First-principles data

* CuCoNb [Imma], +1.6% biaxial strain parallel to (001): PET-OMat-S (machine-learned potential) atomic volume 13.5 Å³/atom
* carbon dioxide [Ima2]: MACE-MPA-0+D3(BJ) (machine-learned potential) atomic volume 9.5 Å³/atom [lab value: CO2 (Pa-3): volume = 14.82 Å³/atom (150 K, diffraction)]
* tetragonal cesium superoxide, -2.4% biaxial strain parallel to (001): PET-OMAD-S (machine-learned potential) atomic volume 21.2 Å³/atom [lab value: unstrained CsO2 (I4/mmm): volume = 24.55 Å³/atom (diffraction)]
* Bi₂ScNaSb₂ [Pm]: PET-OMat-S (machine-learned potential) atomic volume 28.9 Å³/atom